MoNiSi in F-43m; r2SCAN; mean density of states in a window of roughly ±0.2 eV centred on E_F 0.480 states/eV per atom; average band velocity magnitude at E_F 1.965 10⁵ m/s; electron spin polarization in an energy window around E_F 31.30 %; highest spin magnetic moment among all atomic sites 1.274 Bohr magnetons
BiSbSe2Te in R3m, No. 160; PBE+D3(BJ); cell parameter a 4.161 Å; c lattice constant 28.82 Å; mass per unit volume 7.105 g/cm^3; ⟨d_NN⟩ 2.939 Å; shortest bond length from Sb to its first coordination sphere 2.833 Å; d_max from Sb to its first coordination shell 2.980 Å [experiment: a = 4.16, c = 29.41 Å (powder XRD of crushed crystals)]
TaNbN2 in Pmm2, No. 25, +2% biaxial strain in the (010) plane, other dimensions held; PBE (remark: doubtful); mean density of states in a window of roughly ±0.2 eV centred on E_F 0.052 states/eV per atom; strain energy 20.98 meV atom⁻¹
InGaSb2 in R-3m, No. 166; LDA; mean density of states in a window of roughly ±0.2 eV centred on E_F 0.595 states/eV per atom; average band velocity magnitude at E_F 8.960 10⁵ m/s
CuPt-ordered InGaAs2 in R3m, No. 160, -1% biaxial strain in the (0001) plane; PBEsol; cell parameter a 4.114 Å; c lattice constant 20.54 Å; mass per unit volume 5.533 g/cm^3; ⟨d_NN⟩ 2.491 Å; shortest bond length from Ga to its first coordination sphere 2.445 Å; d_max from Ga to its first coordination shell 2.497 Å
GeC5Si2 in Cm, No. 8, +2% uniaxial strain along [100], other dimensions held; PBE; strain energy 6.678 meV atom⁻¹; σ (uniaxial, tension positive) 11.04 GPa
Cs3KAg2Bi2 in Pm, No. 6; mBJ; electron effective mass m* 0.26 m_0
Hf2PtNiGe2 in P-4m2, No. 115, +2% biaxial strain in the (001) plane, other dimensions held; PET-MAD-S 1.6 (machine-learned potential); frequency of the lowest Γ-point optical mode (negative values denote imaginary frequencies) 92.21 cm-1
cubic tungstia; PBE; frequency of the lowest Γ-point optical mode (negative values denote imaginary frequencies) -298.2 cm-1
gallium monoselenide (GaSe), 2D form; r2SCAN; electron affinity (EA) 3.59 eV
Ta5WN6 in R3, No. 146, at 6 GPa; r²SCAN+rVV10 (remark: doubtful); mean density of states in a window of roughly ±0.4 eV centred on E_F 0.353 states/eV per atom
Fe7W in Im-3m, No. 229; PBEsol; mean density of states in a window of roughly ±0.2 eV centred on E_F 0.589 states/eV per atom; electron spin polarization in an energy window around E_F 3.79 %; highest spin magnetic moment among all atomic sites 2.397 Bohr magnetons
buetschliite (K2CaC2O6), +4.5% uniaxial strain along [1-100]; PBEsol+D3; electron effective mass m* 1.12 m_0
InGa2P2As in P3m1, No. 156; PBEsol; cell parameter a 3.998 Å; c lattice constant 9.823 Å; mass per unit volume 4.775 g/cm^3; ⟨d_NN⟩ 2.412 Å
EuSrVO4 in I4mm, +2% uniaxial strain along [100], other dimensions held; PBEsol; ⟨d_NN⟩ 2.075 Å; shortest bond length from V to its first coordination sphere 1.891 Å; d_max from V to its first coordination shell 2.035 Å
beta-brass (CuZn) in Pm-3m; PW91; mean density of states in a window of roughly ±0.2 eV centred on E_F 0.251 states/eV per atom; average band velocity magnitude at E_F 12.86 10⁵ m/s
nonacobalt octasulfide (Co9S8) in Fm-3m, No. 225, +2% biaxial strain in the (001) plane; PET-OMAD-S (machine-learned potential); strain energy 8.562 meV atom⁻¹; ⟨σ_∥⟩ (tension positive) 5.032 GPa
La2AuO4 in I4/mmm, No. 139; SCAN (remark: doubtful); mean density of states in a window of roughly ±0.2 eV centred on E_F 0.059 states/eV per atom
rock-salt lead monoselenide in Fm-3m, No. 225, -3% uniaxial strain along [111]; GFN1-xTB (tight binding); mean atomic volume 25.8 A^3/atom [experiment: unstrained PbSe (Fm-3m): volume = 28.71 Å³/atom (diffraction)]
PrOCl in P4/nmm, +3% biaxial strain in the (001) plane; r2SCAN; magnetic moment per atom 0.67 μB/atom
indium(II) selenide (InSe), 2D form; PBE+D2; electron affinity (EA) 4.12 eV
ZrSeS, 2D form; HSE06@PBE; electron affinity (EA) 4.71 eV
Zn2PBr in R3m, No. 160, -1% biaxial strain in the (0001) plane; PET-MAD-S 1.6+D3(BJ) (machine-learned potential); strain energy 2.240 meV atom⁻¹; ⟨σ_∥⟩ (tension positive) -1.537 GPa
Cd2SSe in Cm, No. 8; LDA; electron effective mass m* 0.07 m_0
PtAl in P-6m2; revPBE; mean atomic volume 15.5 A^3/atom
1T-NbTe2 in P-3m1, -1.5% biaxial strain in the (0001) plane; PBE+D3(BJ); frequency of the lowest Γ-point optical mode (negative values denote imaginary frequencies) 112.1 cm-1
AlGaO3 in R-3, No. 148, -1.5% biaxial strain in the (0001) plane; PBEsol; cell parameter a 4.813 Å; c lattice constant 13.39 Å; mass per unit volume 5.368 g/cm^3; ⟨d_NN⟩ 1.867 Å; shortest bond length from Al to its first coordination sphere 1.859 Å; d_max from Al to its first coordination shell 1.947 Å
In2AlP3 in P3m1, No. 156, on the lattice of In2AlAs3; r²SCAN+rVV10; theoretical energy band gap 1.09 eV
Sr2ZrMnO6 in P4/mmm; PET-OMat-S (machine-learned potential) (remark: not the ground state); mean atomic volume 13.0 A^3/atom
Ga4As3Sb in Cm; MACE-MPA-0 (machine-learned potential); formation enthalpy -0.28 eV/atom
CsKCrF5 in Cmcm; PBE+U; mean atomic volume 19.0 A^3/atom
Li5AgCl6 in P-3m1, No. 164, -4.5% uniaxial strain along [1-100], other dimensions held; HSE06@PBE; theoretical lowest direct band-gap energy E_dir 5.076 eV